First-principles data

1. Cu2B2SSe3 (#5), C2-ordered, unlike-pair fraction 42%: r2SCAN volume 16.2 Å³/atom
2. C30H20 (#2), pressurized to 2 GPa: r2SCAN+D3(BJ) (remark: doubtful: the cell isn't fully relaxed) electron effective mass 2.50 m_e
3. CoNi6AgAl8 (#65): r2SCAN density of states within about 0.4 eV of the Fermi level 0.378 states/eV per atom, spin polarisation near the Fermi level -3.54 %, largest spin moment on one atom 1.015 μB
4. NiPd3InSn (#156): SCAN (remark: doubtful: it includes the strain energy of another functional's geometry) formation energy -0.34 eV/atom
5. Ta2W3C2N3 (#38), biaxially strained by -3% in the (010) plane: PET-MAD-S 1.6 (machine-learned potential) volume 10.1 Å³/atom
6. cadmium metagermanate (CdGeO3) (#167), pressurized to 20 GPa: LDA volume 9.4 Å³/atom [observed: CdGeO3 (C2/c) at ambient pressure: volume = 13.41 Å³/atom (diffraction)]
7. Ru3PtPdNi7 (#69): r2SCAN formation energy 0.19 eV/atom
8. Co6PdFe (#25): PET-OMat-S (machine-learned potential) shear modulus (Hill average) 89.05 GPa, Young's modulus (Hill average) 224.7 GPa, Poisson's ratio (Hill average) 0.262, longitudinal speed of sound in a polycrystal 5.422 km/s, transverse speed of sound in a polycrystal 3.080 km/s, elastic Debye temperature 452.9 K
9. NbV2Se4Te2 (P3m1), no spin: rev-vdW-DF2 density of states within about 0.2 eV of the Fermi level 1.309 states/eV per atom, energy relative to the ferromagnetic start 53.76 meV per V atom
10. Cr5Se4 (I4/m): r2SCAN (remark: doubtful: the average over energy may be far from the value at the Fermi level itself, and can even change the other way) density of states within about 0.2 eV of the Fermi level 0.376 states/eV per atom
11. KTaN2 (#227): PET-MAD-S 1.6+D3(BJ) (machine-learned potential) formation energy -1.05 eV/atom
12. HfCrRuAl (F-43m), +1.6% biaxial strain in the (111) plane: WC (remark: doubtful: the k-mesh, or the interpolation on it, may be too coarse) magnetic moment 0.75 μB/atom